Simulation summary

When C10H6Al2F4N4 [C2/m, monoclinic] is calculated with rVV10, the mean atomic volume is 11.7 Å³ per atom.

We ran GGA-PBEsol on IrMo2Ge2 [P4/mbm, tetragonal] and found that its mean atomic volume is 15.0 Å³ per atom.

When InGaSTe [Ima2] is calculated with PBE0, the mean atomic volume is 28.2 Å³ per atom.

We ran r²SCAN on Pd3Rh2 [R-3m, rhombohedral] and found that its mean atomic volume is 14.5 Å³ per atom.

We ran PET-OMAD-S (machine-learned potential) on Rh3Cu2 [R-3m] and found that its mean atomic volume is 12.8 Å³ per atom.

We ran r²SCAN+D3(BJ) on Ta2WZrSe8 [P-6m2] and found that its mean atomic volume is 22.6 Å³ per atom.

When TlAl5Zr12N6 [P-62m, hexagonal] is calculated with r²SCAN, the mean atomic volume is 16.6 Å³ per atom.

When BiTiZr2 [Cmcm, orthorhombic] (-0.75% axial strain in the [001] direction) is calculated with GGA-PBEsol, the mean atomic volume is 21.7 Å³ per atom.

When VMoCr2N4 [P-6m2, hexagonal] (under biaxial strain of -1.5% in the (0001) plane) is calculated with r²SCAN, the mean atomic volume is 8.5 Å³ per atom.

We ran DFT-LDA on In2CuSnNi2 [P-6m2, hexagonal] and found that its mean atomic volume is 16.4 Å³ per atom.

We ran GGA-PBEsol on HfTi2CrN4 [R3m, rhombohedral] (at a pressure of 4 GPa) and found that its mean atomic volume is 9.5 Å³ per atom.

When AlRbS2 [P4_2/m, tetragonal] is calculated with GGA-PBEsol, the mean atomic volume is 36.9 Å³ per atom.

We ran GGA-PBEsol on CuTePSe [R3m, rhombohedral] and found that its mean atomic volume is 23.5 Å³ per atom.

When Al (aluminum) is calculated with DFT-LDA, the mean atomic volume is 15.7 Å³ per atom. Measurements on it find a volume of 16.60 Å³/atom (diffraction).

We ran HSE on NiUC2 [P4/nmm, tetragonal] (remark: doubtful) and found that its mean atomic volume is 11.5 Å³ per atom.

We ran PET-OMat-S (machine-learned potential) on Ag2SmGe2 [I4/mmm, tetragonal] and found that its mean atomic volume is 20.4 Å³ per atom.

When PdIn6 [P4/mmm] is calculated with SOGGA, the mean atomic volume is 23.6 Å³ per atom.

We ran GGA-PBEsol on M'-lutetium tantalate (under biaxial strain of -1.5% in the (010) plane) and found that its mean atomic volume is 11.6 Å³ per atom. When unstrained LuTaO4 (P2/c) is measured, the volume is 11.92 Å³/atom (diffraction).

We ran r²SCAN on In3AlN2As2 [Pmm2] and found that its mean atomic volume is 19.7 Å³ per atom.

We ran HSE on BiZr2As [R-3m, rhombohedral] and found that its mean atomic volume is 23.0 Å³ per atom.

We ran optB88-vdW on InCuIrTi [F-43m, cubic] (under biaxial strain of +1.6% in the (111) plane) and found that its mean atomic volume is 16.2 Å³ per atom.

We ran GGA-PBEsol on Nb2VSi2C5 [P3m1, trigonal] and found that its mean atomic volume is 11.9 Å³ per atom.

We ran GGA-PBEsol on Ru3TiHf [P4mm, tetragonal] and found that its mean atomic volume is 15.1 Å³ per atom.

We ran GGA-PBEsol on Al3ScP4S12Se4 [P1, triclinic] and found that its mean atomic volume is 23.1 Å³ per atom.

We ran GGA-PBEsol on GaPt6Ta [Cmmm, orthorhombic] and found that its mean atomic volume is 15.1 Å³ per atom.

When Pb2Cu2Dy [I4/mmm, tetragonal] is calculated with GGA-PBEsol, the mean atomic volume is 22.0 Å³ per atom.

We ran GGA-PBEsol on Pt2Ni3Co5 [Amm2, orthorhombic] and found that its mean atomic volume is 11.5 Å³ per atom.

We ran r²SCAN+D3(BJ) on C7H5ClO2 [P2_1, monoclinic] and found that its mean atomic volume is 10.4 Å³ per atom. In the lab, it shows a volume of 11.10 Å³/atom (298 K, diffraction).

We ran GGA-PBEsol on SrCaSSe [R3m] and found that its mean atomic volume is 26.0 Å³ per atom.

We ran PET-MAD-S 1.6+D3(BJ) (machine-learned potential) on thiourea (CH4N2S) [Pnma] and found that its mean atomic volume is 10.5 Å³ per atom. As measured, it has a volume of 11.27 Å³/atom (diffraction).

We ran GGA-PBEsol on CoNiAgSb4 [C2/m] and found that its mean atomic volume is 20.0 Å³ per atom.

We ran PET-OMat-S (machine-learned potential) on W3Si2 [P4/mbm, tetragonal] (under biaxial strain of +1% in the (001) plane) and found that its mean atomic volume is 14.7 Å³ per atom.